Calculated properties

| Crystal | Symmetry | Case | Method | Remark | Result | expt. |
|---|---|---|---|---|---|---|
| Mg2SiO4 | Fd-3m | +3.6% shear strain between [001] and [110] | PBEsol | - | CBM effective mass 0.38 m0 | - |
| YMnAl | P4/nmm | on the lattice of YMnSi | PBEsol | without LO-TO splitting | top zone-centre optical mode 372 cm⁻¹ | - |
| Sc3AlO6 | R3 | - | MACE-MPA-0 (machine-learned potential) | - | lowest ω_opt(Γ) (< 0 if imaginary) 202.7 cm⁻¹ | - |
| YFeNi4Se8 | F-43m | at 3 GPa | MACE-MPA-0 (machine-learned potential) | - | atomic volume 20 Å³/atom | - |
| CuInSnO4 | Pmc21 | - | MACE-MPA-0 (machine-learned potential) | - | atomic volume 12 Å³/atom | - |
| KNi2Hg9 | P6/mmm | - | MACE-MPA-0 (machine-learned potential) | - | atomic volume 25 Å³/atom | - |
| RbAgO | I4/mmm | -1.5% biaxial strain in the (100) plane, other dimensions held | GLLB-SC | - | calculated Eg^dir 3.616 eV | - |
| ScBi2AlO6 | R3 | +3% biaxial strain in the (0001) plane, other dimensions held | PBE | - | mean nearest-neighbour (NN) spacing 2.050 Å; shortest center-to-vertex distance in the O coordination polyhedron 1.940 Å; maximum first-shell bond length around oxygen 2.063 Å | - |
| PbZrO3 | Amm2 | -0.75% uniaxial strain along [010] | PET-OMat-S (machine-learned potential) | - | lowest ω_opt(Γ) (< 0 if imaginary) -67.03 cm⁻¹ | - |
| Sc2Ga2AlN5 | R3m | - | PET-OMAD-S+D3(BJ) (machine-learned potential) | - | atomic volume 10 Å³/atom | - |
| Ca5Ga2As6 | Pbam | at 2 GPa | PBEsol | - | atomic volume 23 Å³/atom | Ca5Ga2As6 (Pbam) at ambient pressure: volume = 23.90 Å³/atom (diffraction) |
| BAs | - | isolated sheet | RPBE | without LO-TO splitting | top zone-centre optical mode 803 cm⁻¹ | - |
| MgZnO2 | P3m1 | - | LDA (VWN) | - | calculated electronic band gap 1.7 eV | Mg0.5Zn0.5O (alloy): band gap = 4.5 eV (film) |
| WTaAl10 | P312 | - | r²SCAN | - | calculated electronic band gap 0.0 eV | - |
| TiTaRe2 | Pmmm | -1% biaxial strain in the (010) plane | PBEsol | - | electronic DOS in a window of about ±0.2 eV centered on the Fermi energy 0.488 states/eV per atom; mean magnitude of the group velocity on the Fermi surface 6.185 10⁵ m/s; total energy per atom referenced to zero strain 4.186 meV per atom; half-trace of the in-plane stress tensor (compression negative) -4.402 GPa | - |
| Cr3SnO8 | C2/m | +0.75% biaxial strain in the (001) plane | MACE-MPA-0 (machine-learned potential) | - | atomic volume 11 Å³/atom | - |